Computed values

1. Li3Tl [Fm-3m], +0.5% biaxial strain in the (111) plane: HSE atomic volume 19 Å^3/atom; vs measured: unstrained Li3Tl (Fm-3m): volume 18.55 Å³/atom (diffraction)
2. ordered Sc0.875Al0.125N [Cmmm]: GGA-PBEsol atomic volume 11 Å^3/atom
3. CuInTe2 (copper indium telluride) [Pmn2_1]: r²SCAN+D3(BJ) atomic volume 30 Å^3/atom; vs measured: CuInTe2 (I-42d): volume 29.33 Å³/atom (diffraction)
4. tau-manganese aluminum, -1.6% biaxial strain in the (110) plane: HSE03 (remark: doubtful) atomic volume 15 Å^3/atom
5. half-Heusler MgPtSb [F-43m], -0.5% biaxial strain in the (110) plane: r²SCAN-L atomic volume 21 Å^3/atom
6. Ba2GeO4 (barium orthogermanate) [I4/mmm]: HSE atomic volume 15 Å^3/atom
7. Mg3BeTe4 [P-43m]: PET-OMat-S+D3(BJ) (machine-learned potential) atomic volume 30 Å^3/atom
8. Rh6CuNiAl4 [I4/mmm], -1.5% biaxial strain in the (100) plane: r²SCAN atomic volume 13 Å^3/atom